Computed values

orthorhombic MgGeN2 (Pna21) / HSE06 hybrid DFT / computed direct gap E<sub>g</sub>^dir: 4.14 eV; vs lab value: MgGeN2 (Pna21): band gap = 4.28 eV (film, optical transmittance)
NbScRa<sub>2</sub>O<sub>6</sub> (Cmm2) / HSE06 hybrid DFT / computed direct gap E<sub>g</sub>^dir: 3.89 eV
ZrMn2Fe4Al6 (Immm) / r2SCAN meta-GGA / largest local moment: 2.92 μ_B / magnetization: 0.82 T / abs(P(E<sub>F</sub>)): 3 % / energy of the lowest non-ferromagnetic order relative to the ferromagnetic state: 41.4 meV per magnetic atom
CsH (P6<sub>3</sub>/mmc) / r2SCAN+rVV10 / average volume per atom: 31 Å3/atom; vs lab value: CsH (Fm-3m): volume = 32.40 Å³/atom (diffraction)
Rb2MnBr5 (P4/mmm) / r2SCAN+rVV10 / magnetic moment per atom: 0.0 μ_B/atom
Rb2AlS2I (C2/m) / HSEsol / computed E<sub>g</sub>: 4.2 eV
SnLiN (R3m) / vdW-DF-cx / theoretical density: 5.04 g/cc / energy above the lowest-energy combination of other phases: 45 meV atom⁻¹
Mo<sub>6</sub>GdS<sub>8</sub> (R-3) / r2SCAN meta-GGA / bulk modulus B: 93 GPa